Calculated properties

Compound & Space group & System & Method & Remark & Result & lab value \\
\hline
MgCdSn$_2$O$_6$ & R3 & under biaxial strain of +0.75% in the (10$\bar{1}$0) plane & HSE06@PBE & - & computed E$_g$^dir 3.372 eV & - \\
PtReS$_4$ & P2/m & external pressure of 1 GPa & rev-vdW-DF2 & - & cell volume per atom 17.7 Å3/atom & - \\
ZrGe$_4$SiN$_8$ & C2/m & - & PET-OMat-S (machine-learned potential) & - & Hill shear modulus 136.4 GPa; Young's modulus E in the Hill approximation 331.7 GPa & - \\
Zr$_4$CAs$_4$ & I4/mmm & - & DFT (PBEsol) & - & cell volume per atom 25.7 Å3/atom & - \\
Nb$_2$Mo$_4$IrPt & Pm & +1.6% uniaxial deformation along [010], cell otherwise fixed & r2SCAN meta-GGA & - & N(E) within ~0.2 eV of E$_F$ 1.033 states/eV per atom; ΔE vs. the undeformed cell 5.846 meV atom⁻¹; applied uniaxial stress (σ > 0 for tension) 7.345 GPa & - \\
BaTiO$_3$ & Amm2 & +1.5% (001) biaxial strain, out-of-plane dimension fixed & DFT (PBE) & without LO-TO splitting & top zone-centre optical mode 553 cm⁻¹ & unstrained BaTiO3 (Amm2): highest zone-centre phonon 532 cm⁻¹ (Raman scattering) \\
trigonal Pb₃SSeTe & No. 156 & - & PET-OMat-S (machine-learned potential) & - & minimum optical phonon frequency ω$_{min}$ at the Γ point (imaginary modes negative) 16.42 cm⁻¹ & - \\
Ba$_3$ZrSn$_2$O$_9$ & Cmmm & - & MACE-MPA-0 (machine-learned potential) & - & cell volume per atom 14.9 Å3/atom & - \\